Q: What does rVV10 give for trigonal Mo₃SnS₇Te in P3m1, No. 156?
A: The elastic stiffness c33 is 54.27 GPa, the elastic stiffness c44 is 6.07 GPa and the Poisson's ratio (Voigt–Reuss–Hill average) is 0.297.

Task: estimate the r2SCAN+rVV10 result for hexagonal ruthenium(III) bromide (RuBr₃) in P6₃/mcm, No. 193.
Answer: lattice constant a 6.434 Å and c 5.812 Å
In experiments on it, a = 6.487, c = 5.859 Å (293 K, diffraction).

Task: estimate the GGA-PBEsol result for a Ta(Zr) center in tetragonal Zr₂TiIn in P4/mmm, No. 123 (1-in-16 replacement).
Answer: DOS within ~0.4 eV of EF 1.094 states/eV per atom

Task: estimate the PET-OMat-S (machine-learned potential) result for rhombohedral Ga₁₃C₂ in R3̄m, No. 166.
Answer: enthalpy of formation 0.19 eV per atom

Q: What does vdW-DF-C09 give for a (110)-oriented slab of ScNi (thickness ~9 Å, Cu replacing the outermost Ni atoms)?
A: The DOS within ~0.2 eV of EF is 0.929 states/eV per atom.

Q: What does HSE give for tetragonal La₂ReO₅ (100) in I4/m, No. 87 (8.9 Å thick)?
A: The electron affinity is 1.59 eV.

Q: What does GGA-PBEsol give for tetragonal Cd₅SeTe₄ (100) in I4̄m2, No. 119 (6.8 Å thick)?
A: The E_vac − E_VBM is 5.25 eV.

Q: What does PET-OMAD-S (machine-learned potential) give for tetragonal SrMg₂Ag₄ in I4/mmm, No. 139?
A: The average volume per atom is 20.6 A^3/atom.

Task: estimate the rVV10 result for a 2D sheet of monoclinic BiSb₃Se₄Te₂ in Cm, No. 8 (2-layer slab).
Answer: E_vac − E_VBM 5.46 eV

Task: estimate the r²SCAN result for FeCuPd8Pt in Cm.
Answer: magnetization M 0.54 μB per atom

Q: What does HSE give for trigonal FeCo₅Pd₂ (112̄0) in P3m1, No. 156 (3.8 Å thick) (remark: doubtful: it includes the strain energy of another functional's geometry)?
A: The specific surface energy is 1.55 J/m^2.

Task: estimate the GGA-PBEsol result for a neutral Mg vacancy in Mg2Rh in I4/mmm (27-atom cell, Mg-rich) (remark: doubtful).
Answer: E_form 2.34 eV

Q: What does BEEF-vdW give for hexagonal Ti₄SnC₂P (112̄0) in P6̄m2, No. 187 (7.9 Å thick)?
A: The work function φ is 4.18 eV.

Q: What does HSE give for a Ni(Zr)⁰ center (site 3 of 3) in triclinic Zr₅Ni₂ in P1̄, No. 2 (28-site supercell)?
A: The DOS within ~0.4 eV of EF is 0.770 states/eV per atom.

Task: estimate the GGA-PBEsol result for tetragonal CoAgAl in I4mm, No. 107.
Answer: elastic Debye temperature θD 397.6 K

Task: estimate the GGA-PBEsol result for cubic platinum (Pt) in Fm3̄m, No. 225.
Answer: DOS within ~0.2 eV of EF 1.790 states/eV per atom and mean Fermi velocity ⟨vF⟩ 4.316 10⁵ m/s

Q: What does HSE give for a V(Zn)⁰ center (site 1 of 5) in trigonal RhZn₁₅ in P312, No. 149 (48-site supercell)?
A: The DOS within ~0.4 eV of EF is 0.211 states/eV per atom.

Q: What does MACE-MPA-0 (machine-learned potential) give for orthorhombic ScAlTa₂O₈ in Cmmm, No. 65?
A: The average volume per atom is 11.4 A^3/atom.

Q: What does GGA-PBEsol give for orthorhombic Hf₂O (010) in Pnnm, No. 58 (8.5 Å thick)?
A: The specific surface energy is 2.73 J/m^2.

Task: estimate the r2SCAN+SOC result for hexagonal Ca₃STe₂ in P6₃/mmc, No. 194.
Answer: enthalpy of formation -2.00 eV per atom

Task: estimate the r2SCAN+rVV10 result for a 2D sheet of monoclinic PbSnS₂ in P2₁/c, No. 14 (2-layer slab).
Answer: nearest-neighbor distance averaged over all atoms 2.623 Å, z_max − z_min of the atomic positions 8.687 Å and average layer spacing d_avg 5.731 Å

Q: What does r2SCAN+SOC give for Sn substituting for Ge in V4GaGe in P4/mmm (1 in 4)?
A: The DOS within ~0.4 eV of EF is 0.713 states/eV per atom.

Q: What does r²SCAN give for RhPdO₂ delafossite?
A: The DOS within ~0.2 eV of EF is 0.145 states/eV per atom and the mean Fermi velocity ⟨vF⟩ is 5.758 10⁵ m/s.

Task: estimate the optB86b-vdW result for rhombohedral PbCd₅Se₆ in R3, No. 146.
Answer: calculated maximum gap around the Fermi energy 0.486 eV and calculated gap between the highest occupied and lowest unoccupied levels 0.486 eV

Q: What does HSE give for trigonal Sc₂HfIr₂ (112̄0) in P3̄m1, No. 164 (8.9 Å thick) (remark: doubtful: it includes the strain energy of another functional's geometry)?
A: The specific surface energy is 1.81 J/m^2.

Task: estimate the PET-MAD-S 1.6 (machine-learned potential) result for Mg4Cd4S4TeSe3 in I4/mmm.
Answer: average volume per atom 21.3 A^3/atom

Q: What does GGA-PBEsol give for an Au(Cd) center in rhombohedral Cd₂HgO₃ in R3̄m, No. 166 (1-in-8 replacement)?
A: The DOS within ~0.4 eV of EF is 0.115 states/eV per atom.

Task: estimate the r2SCAN+SOC result for cubic V₃Ru (110) in Fm3̄m, No. 225 (6.3 Å thick).
Answer: work function φ 4.76 eV

Task: estimate the r2SCAN+rVV10 result for a Br(Te) center (6-fold site) in rhombohedral Te₄O₉ in R3̄, No. 148 (1-in-8 replacement).
Answer: lattice constant a 9.418 Å, c 14.30 Å, average bond length at the dopant site (6 nearest neighbors) 1.966 Å and lattice volume change on a per-atom basis 1.345 %

Q: What does MACE-MPA-0 (machine-learned potential) give for orthorhombic SrZn₂InGa (010) in Imm2, No. 44 (8.7 Å thick)?
A: The specific surface energy is 0.67 J/m^2.

Q: What does HSE give for Ta substituting for Mo in MoP2 in Cmc21 (1 in 12)?
A: The ΔE_sub is -0.06 eV.

Task: estimate the r2SCAN+rVV10 result for the (001) surface of NaAsS2 in C2/c (13.7 Å film).
Answer: calculated direct band gap 1.337 eV
Experiment gives bulk NaAsS2 (P21/c) a band gap of 2.23 eV.